First-principles data

Ga2SnBi2 (101) (I4/mmm), thickness t = 11.2 Å / GGA-PBEsol (remark: doubtful) / density of states within about 0.2 eV of the Fermi energy: 0.503 states/eV per atom
Sc2Ag2Al (Cmmm) / vdW-DF3-opt1 / density of states within about 0.2 eV of the Fermi energy: 0.871 states/eV per atom
InSnSb (11-20) (R3m), thickness t = 4.2 Å / mBEEF (remark: doubtful) / density of states within about 0.2 eV of the Fermi energy: 0.422 states/eV per atom
BaYPt2 (110) (P4/mmm), thickness t = 7.5 Å / r²SCAN (remark: doubtful) / density of states within about 0.2 eV of the Fermi energy: 0.546 states/eV per atom
NiPt (P3m1) / LDA / density of states within about 0.2 eV of the Fermi energy: 1.653 states/eV per atom / spin polarization ratio near the Fermi energy: -58.90 % / maximum local spin moment: 0.772 μB [lab value: Ni0.5Pt0.5 (alloy, Fm-3m): ordered moment 0.28 μB (for Ni, magnetic diffuse neutron scattering)]
Sc3S2 (R-3c) / r2SCAN+D3(BJ) / density of states within about 0.2 eV of the Fermi energy: 0.709 states/eV per atom
Ti3Se (010) (Cmcm), thickness t = 14.1 Å / mBEEF / density of states within about 0.2 eV of the Fermi energy: 0.983 states/eV per atom
Hf2TaNbO8 (100) (Cmm2), thickness t = 10.2 Å / GGA-PBEsol (remark: doubtful: a label or description may not fit the structure that was computed) / density of states within about 0.2 eV of the Fermi energy: 0.462 states/eV per atom
Y6Rh5Ga (Immm), (001) surface, 21.7 Å film / rev-vdW-DF2 / density of states within about 0.2 eV of the Fermi energy: 0.626 states/eV per atom
In2AlF6 (C2/m) / GGA-PBEsol / density of states within about 0.2 eV of the Fermi energy: 0.059 states/eV per atom / GH: 29.10 GPa / Hill-averaged Young's modulus: 73.51 GPa / νH: 0.263 / longitudinal wave velocity of the polycrystalline aggregate: 4.296 km/s / transverse elastic wave velocity in the polycrystal: 2.437 km/s
MnGaSi (110) (I4/mmm), thickness t = 8.3 Å / r²SCAN (remark: doubtful) / density of states within about 0.2 eV of the Fermi energy: 0.376 states/eV per atom / spin polarization ratio near the Fermi energy: 1.96 % / maximum local spin moment: 3.263 μB
Fe2Co2Ni (100) (I4mm), thickness t = 3.7 Å / r²SCAN / density of states within about 0.2 eV of the Fermi energy: 0.664 states/eV per atom / spin polarization ratio near the Fermi energy: -60.08 % / maximum local spin moment: 3.091 μB